First-principles data

calcite-type GaBO3 (R-3c) (+2.4% biaxial strain in the (0001) plane) was studied in DFT (r2SCAN), where its volume equals 9 A^3/atom. As measured, unstrained GaBO3 (R-3c) has a volume of 8.53 Å³/atom (100 K, diffraction). ordered Hf0.25Ti0.75O2 (Cm) ((010)-plane biaxial strain: +1.2%) was studied in GFN1-xTB (tight binding), where its volume equals 11 A^3/atom. Mg2SO (P4/mmm) was studied in SevenNet-0 (machine-learned potential), where its volume equals 14 A^3/atom. Within DFT (PBEsol), B27-TiB ((001)-plane biaxial strain: -1.6%) is found to have a volume of 10 A^3/atom. Experiment gives unstrained TiB (Pnma) a volume of 10.67 Å³/atom (diffraction). Within DFT (PBEsol), TiCrN2 (R-3m) is found to have a volume of 9 A^3/atom. Ga5AlN4As2 (P3m1) was studied in DFT (r2SCAN), where its volume equals 15 A^3/atom. PbSrZr2O6 (Amm2) was studied in DFT (PBE), where its volume equals 15 A^3/atom. Within DFT (PBEsol), wurtzite HgTe (P63mc) is found to have a volume of 35 A^3/atom. Experimentally, HgTe (F-43m) has a volume of 33.85 Å³/atom (diffraction). Na2PdC2 (P-3m1) was studied in rSCAN, where its volume equals 18 A^3/atom. Within DFT (PBE), LaCrGe2 (Cmcm) is found to have a volume of 22 A^3/atom. ordered HgS0.5Se0.25Te0.25 (P3m1) ((11-20)-plane biaxial strain: -1%) was studied in Stillinger-Weber (force field), where its volume equals 27 A^3/atom. NbMnSi (P-62m) (-3% biaxial strain in the (0001) plane) was studied in PET-OMat-S (machine-learned potential), where its volume equals 14 A^3/atom. Experiment gives unstrained NbMnSi (P-62m) a volume of 14.07 Å³/atom (diffraction).